Calculated properties

Within PET-OMAD-S (machine-learned potential), heazlewoodite (Ni$_3$S$_2$) (-2.4% uniaxial strain parallel to [11$\bar{2}$0]) is found to have a volume of 13 Å³ per atom. As measured, unstrained Ni3S2 (R32) has a volume of 13.50 Å³/atom (diffraction).

Br1 Cs1 F1 in #139 ((001) biaxial strain, ε = +1.5%) was studied in PBE (remark: doubtful), where its hole mass (harmonic mean over directions) equals 3.219 m_e.

C2 O6 Ti1 in #21 was studied in SevenNet-l3i5 (machine-learned potential), where its lowest optical phonon at the zone centre (negative if imaginary) equals -85.72 cm⁻¹.

Cd1 I3 K1 in #221 (2 GPa) was studied in CHGNet 0.3.0 (machine-learned potential), where its volume equals 40 Å³ per atom.

Within PBE0, rock-salt KF is found to have a calculated band gap of 9.0 eV. Experiment gives KF (Fm-3m) a band gap of 11.0 eV.

MgCl2 in P42/mnm (+2% biaxial strain in the (001) plane) was studied in SCAN, where its volume equals 22 Å³ per atom. Experimentally, unstrained MgCl2 (P-3m1) has a volume of 22.68 Å³/atom (diffraction).

BeZnSeTe in P3m1 (+0.75% biaxial strain in the (0001) plane) was studied in PBE+D3(BJ), where its energy relative to the unstrained cell equals 0.847 meV/atom and its mean in-plane stress, positive in tension equals 1.003 GPa.

Cd1 Cl6 Pb1 Rb2 in #123 was studied in SevenNet-l3i5 (machine-learned potential), where its formation energy equals -1.5 eV per atom.